First-principles data

Al5Ag (P4/mmm, No. 123) by OFR2 → N(E) within ~0.2 eV of E_F 0.347 states/eV per atom
C7H9N (Fdd2), at 1.5 GPa by r2SCAN+rVV10 → computed energy band gap 4.11 eV
Nb6ZnBi2 (P-62m) by DFT (PBEsol) (remark: without LO-TO splitting) → ω_max(Γ) 293 cm⁻¹
YNi7Al4 (Pm) by r2SCAN meta-GGA → mean atomic volume 13.1 A^3/atom
MnGe (P213), +2% biaxial strain in the (111) plane by DFT (PBEsol) → N(E) within ~0.2 eV of E_F 0.602 states/eV per atom, degree of spin polarisation around E_F 2.26 %, max. atomic spin moment m_s 2.081 μ_B, total energy per atom referenced to zero strain 8.098 meV atom⁻¹, mean biaxial stress (tension positive) 5.217 GPa; vs expt.: MnGe (P213): ordered moment = 1.81 μB (for Mn, in a model of a helix of constant moment, at 1.8 K, by neutron diffraction, on a powder)
CsMg3CdP3 (Pmm2), on the lattice of CsMg3CdAs3 by EV93 → conduction-band effective mass 0.33 m_e
zinc antimonate (C2/m, No. 12) by DSH → computed lowest direct band-gap energy E_dir 3.455 eV; vs expt.: ZnSb2O6 (P42/mnm): band gap = 3.35 eV (powder, UV-vis diffuse reflectance)
AgIn4Ni (P4/mmm, No. 123) by PBEsol+DMFT → maximum long-time d-shell magnetic moment in the paramagnetic phase 0.055 μ_B, largest instantaneous d-shell magnetic moment 0.928 μ_B, ratio of the quasiparticle effective mass to the band mass 1.104
Mn2HfP2 (I4/mmm, No. 139) by SevenNet-0 (machine-learned potential) → enthalpy of formation -0.81 eV atom⁻¹
CoRh5 (P4/mmm, No. 123), -3% strain along [001], no Poisson relaxation by DFT (PBEsol) → net spin moment 0.00 μB per atom
MgCd2HgS4 (I-42m), +0.8% uniaxial strain along [100] by DFT (PBEsol) → conduction-band effective mass 0.14 m_e
CuCoTi4 (P4/mmm, No. 123), +0.5% (110) biaxial strain by DFT (PBEsol) → net spin moment 0.05 μB per atom
Cu4Ti3 (I4/mmm, No. 139), -2.4% [001] uniaxial strain by r2SCAN meta-GGA → a 3.141 Å, unit-cell edge length c 19.36 Å, ρ 6.917 g/cm³, avg. NN distance r_NN 2.578 Å, min. Cu–1NN distance 2.547 Å, longest Cu–neighbour distance in the first coordination sphere 3.141 Å; vs expt.: unstrained Cu4Ti3 (tetragonal, I4/mmm): a = 3.13, c = 19.94 Å
PtRu (Pm-3m, No. 221) by optB88-vdW (remark: doubtful: the cell is unstable against strain in DFT) → stiffness matrix element C11 139.6 GPa, stiffness matrix element C12 313.6 GPa, stiffness matrix element C44 168.6 GPa
W2FePt9 (P4/mmm) by r2SCAN+rVV10 (remark: doubtful: it includes the strain energy of another functional's geometry) → enthalpy of formation -0.18 eV atom⁻¹
CaMnCl4 (P2/m) by rev-vdW-DF2 → compression modulus 20 GPa
RuNa2Br6 (R-3, No. 148), constrained to the Ag2RuBr6 lattice by optPBE-vdW → N(E) within ~0.2 eV of E_F 0.622 states/eV per atom, degree of spin polarisation around E_F -99.49 %, max. atomic spin moment m_s 1.372 μ_B
wolframite-type gallium orthotantalate, +1% (001) biaxial strain by HSE06+BSE (remark: doubtful: the k-points may have missed a band edge, or a crossing of bands) → lowest direct exciton binding energy 0.569 eV
Rn (Im-3m, No. 229) by r2SCAN+D3(BJ) → computed lowest direct band-gap energy E_dir 5.542 eV
antipolar orthorhombic zirconium(IV) oxide, +1.6% (001) biaxial strain by TASK → conduction-band effective mass 1.45 m_e
Ag7Mo (I4/mmm, No. 139) by r2SCAN meta-GGA (remark: not the ground state) → mean atomic volume 17.7 A^3/atom
Nb5Se4 (I4/m), +3% biaxial strain in the (110) plane by DFT (PBEsol) → N(E) within ~0.2 eV of E_F 0.560 states/eV per atom, total energy per atom referenced to zero strain 22.59 meV atom⁻¹, mean biaxial stress (tension positive) 6.312 GPa
C34H42N6NiS4 (P-1, No. 2) by rVV10 (remark: doubtful: the cell isn't fully relaxed) → mean atomic volume 10.0 A^3/atom; vs expt.: volume = 10.96 Å³/atom (296 K, diffraction)
AgRuF6 (R-3, No. 148), +2.4% [0001] uniaxial strain by HSE06 hybrid DFT → a 5.510 Å, unit-cell edge length c 15.57 Å, ρ 3.928 g/cm³, avg. NN distance r_NN 1.939 Å, min. F–1NN distance 1.863 Å, longest F–neighbour distance in the first coordination sphere 1.863 Å
Sn6S2SeTe3 (Pmmm) by r2SCAN meta-GGA → enthalpy of formation -0.26 eV atom⁻¹
Pd2Fe3Mn2 (I4mm, No. 107), constrained to the Mn2Fe3Ni2 lattice by PBEsol+DMFT → maximum long-time d-shell magnetic moment in the paramagnetic phase 1.333 μ_B, largest instantaneous d-shell magnetic moment 2.219 μ_B, ratio of the quasiparticle effective mass to the band mass 2.057
NbTaNa2O6 (Imm2, No. 44) by MACE-MPA-0 (machine-learned potential) → enthalpy of formation -2.68 eV atom⁻¹
Sr3V2Se7 (I4/mmm) by PBEsol+SOC → N(E) within ~0.4 eV of E_F 0.591 states/eV per atom, max. atomic spin moment m_s 1.226 μ_B, largest orbital moment magnitude on any atom 0.022 μ_B
Zr4N3O (Cmmm, No. 65) by SevenNet-l3i5 (machine-learned potential) → mean atomic volume 12.3 A^3/atom
MgAl2B6 (P6/mmm) by DFT-LDA → mean atomic volume 8.5 A^3/atom
Sr2MnWO6 (P21/c) by TM (remark: not the ground state) → max. atomic spin moment m_s 4.351 μ_B; vs expt.: ordered moment = 4.54 μB (for Mn, 2.4 K, neutron powder diffraction)
Ga2In4Se5S (P3m1, No. 156), at p = 4 GPa by MS-B86bl → hole effective mass m_h* harmonically averaged over directions 0.215 m_e